Simulation summary

NdFeO3 (space group Pnma) by PBE+U (remark: in its own antiferromagnetic order; 4f moments left out) -> net spin moment 0.00 μB/atom
TaCaO2N (space group Pmc21) by rev-vdW-DF2 -> mean atomic volume 12.3 A^3/atom
AsI3 (space group R-3) by HSE06, corrected for spin-orbit coupling -> calculated band gap 2.94 eV; vs expt.: band gap 2.08 eV (293 K, indirect, optical absorption)
Ta2K3AsS11 (space group Cc) by MS2 -> a-axis lattice constant 14.371 Å, b 12.756 Å, unit-cell edge length c 9.611 Å, crystallographic angle β 99.38 deg
β-Ga2Se3, geometry: r2SCAN by HSE06 with spin-orbit coupling -> calculated minimum direct energy gap 2.05 eV; vs expt.: band gap 1.98 eV (β, 300 K, electrical)
alpha-Hf by B3LYP -> bulk modulus 109 GPa; vs expt.: bulk modulus 109 GPa (hcp, polycrystal, 298 K)
spinel CdYb2S4 by vdW-DF3-opt2 -> formation energy -1.44 eV per atom
chalcopyrite AlCuS2 by rev-vdW-DF2 -> formation energy -0.89 eV per atom
EuK2SiSe5 (space group P21/c) by HSE06 -> calculated band gap 2.23 eV; vs expt.: band gap 2.0 eV (monoclinic)
MAX-phase AlTi2N by vdW-DF3-opt2 -> mean atomic volume 13.0 A^3/atom
Ta2MgO6 (space group P42/mnm) by LDA -> static dielectric constant 29.8; vs expt.: static permittivity 30.3 (ceramic, microwave frequency)
AlB2-type CrB2 (space group P6/mmm) by BEEF-vdW (remark: in its own antiferromagnetic order) -> net spin moment 0.00 μB/atom
CuSe3Br (space group Pmna) by revPBE+D3 -> a-axis lattice constant 14.302 Å, b 4.170 Å, unit-cell edge length c 7.700 Å; vs expt.: a = 14.363, b = 4.488, c = 7.696 Å (diffraction, on the paper's own axes)
Ni (space group Fm-3m) by OFR2 -> Ni spin moment 0.71 Bohr magnetons; vs expt.: ordered moment 0.62 μB (for Ni, neutron scattering)
BiCu3O8Se2Cl francisite by PBE -> ε_inf 6.54
Fe2SiO4 (space group Pnma) by r2SCAN+D4 -> mean atomic volume 10.8 A^3/atom; vs expt.: volume 10.91 Å³/atom (77 K, diffraction)